DFT results

GGA-PBEsol gives CdZn3SeTe3 in Amm2 (+1% biaxial strain in the (010) plane, other dimensions held) a total energy per atom referenced to zero strain of 2.020 meV/atom and a mean biaxial stress (tension positive) of 1.134 GPa. HSE06+D3(BJ) predicts that PoTeSe4 in P2/m (+3.6% shear strain between [100] and [010]) has a computed VBM–CBM gap of 0.58 eV. Measurements on unstrained SrMnGe (P4/nmm) find an ordered moment of 3.29 μB (for Mn, at a low temperature, by neutron diffraction). GGA-PBEsol gives SrMnGe in P4/nmm (+2% uniaxial strain along [001], other dimensions held) a mean density of states in a window of roughly ±0.2 eV centred on EF of 0.671 states/eV per atom, a degree of spin polarisation around EF of -32.96 %, a largest on-site spin moment of 2.303 Bohr magnetons, a total energy per atom referenced to zero strain of 1.057 meV/atom and a uniaxial stress σ (positive in tension) of 0.659 GPa. r²SCAN predicts that YSc2S3 in P-3m1 has a ρλ figure of merit for c-axis transport of 9.541 10⁻¹⁶ Ω m². PET-OMAD-S (machine-learned potential) predicts that BaCdSn in P6_3/mmc has a C44 of 24.00 GPa, a ν_VRH of 0.215, an aggregate compressional wave velocity VP of 3.099 km s⁻¹, a S-wave velocity of the polycrystalline material of 1.867 km s⁻¹ and an elastic Debye temperature θD of 192.6 K. PET-OMat-S (machine-learned potential) gives AlIrZn2 in I-4m2 a volume per atom of 14.2 A^3/atom. ωB97X gives potassium monoxide (K2O) in P4_2/mnm a computed minimum direct band gap of 6.207 eV. In experiments on unstrained Cu2CdSnS4 (tetragonal, I-42m), the band gap is 1.39 eV. B1WC gives stannite CCdTS in I-42m (+3.6% axial strain in the [100] direction) a computed VBM–CBM gap of 1.04 eV. mBEEF gives Pb2TiHfO6 in P4mm (remark: doubtful: it relaxed to a cell whose proportions differ from the given one's by over 8%) a formation energy per atom of -2.62 eV atom⁻¹. Measurements on ZnTe (cubic, F-43m) at ambient pressure find a band gap of 2.2 eV (298 K). HSE06 gives zinc telluride (ZnTe) in P6_3mc (under 1 GPa pressure) a computed minimum direct band gap of 2.276 eV. DD-r²SCANH predicts that AgTlI2 in I4/mcm (at 2 GPa) has a computed VBM–CBM gap of 2.40 eV. GGA-PBEsol gives SnGe4O9 in C2 a softest optical mode frequency at q = 0 (negative if unstable) of 48.48 1/cm, a ⟨ε∞⟩ of 4.154 and a long-wavelength refractive index n∞ averaged over polarisation directions of 2.038. HSE06 predicts that CdMgS2 in Pmn2_1 has a computed VBM–CBM gap of 3.00 eV. r²SCAN predicts that La2CuNiSb2 in P-6m2 has a ρ of 7.296 g/cm³, a ⟨dNN⟩ of 2.788 Å, a lattice parameter a of 4.394 Å, a lattice parameter c of 8.762 Å and a mean distance d_avg of the 3 nearest atoms from the Cu site of 2.537 Å. r²SCAN gives Ga4Se3S5 in P1 an average distance d_avg from S to the 2 nearest atoms of 2.288 Å. GGA-PBEsol gives YInGa2N4 in P3m1 a formation energy per atom of -0.55 eV atom⁻¹. PET-OMAD-S (machine-learned potential) gives stannite AZTS (biaxially strained by +0.5% in the (001) plane) a softest optical mode frequency at q = 0 (negative if unstable) of 51.49 1/cm. r²SCAN gives SrCu2Te2 in I4/mmm an electron effective mass m* of 0.24 m_0. r²SCAN+D3(BJ)-ATM predicts that Ge3Ga3Sb3Se2S in P31m (remark: doubtful) has a ⟨ε∞⟩ of 10.16 and a long-wavelength refractive index n∞ averaged over polarisation directions of 3.188. r²SCAN gives ZnNi2AuN in P4/mmm (remark: without LO-TO splitting) an ω_max(Γ) of 553 1/cm. r²SCAN predicts that Si4GeSn3 in Cmm2 has a lattice parameter a of 8.243 Å, a unit-cell parameter b of 8.350 Å, a lattice parameter c of 5.934 Å, a ρ of 4.400 g/cm³, a ⟨dNN⟩ of 2.490 Å and a shortest Si nearest-neighbour distance of 2.427 Å. rMS-RPBEl gives TlCdRhI6 in P312 a computed minimum direct band gap of 1.630 eV. r²SCANh gives 2H-copper(I) aluminate in P6_3/mmc (biaxially strained by -2.4% in the (11-20) plane) a computed minimum direct band gap of 3.617 eV. r²SCAN+D3(BJ)-ATM predicts that Sr2ScNbO6 in Fm-3m (remark: doubtful) has a hole effective mass (harmonic mean over directions) of 1.300 m_0.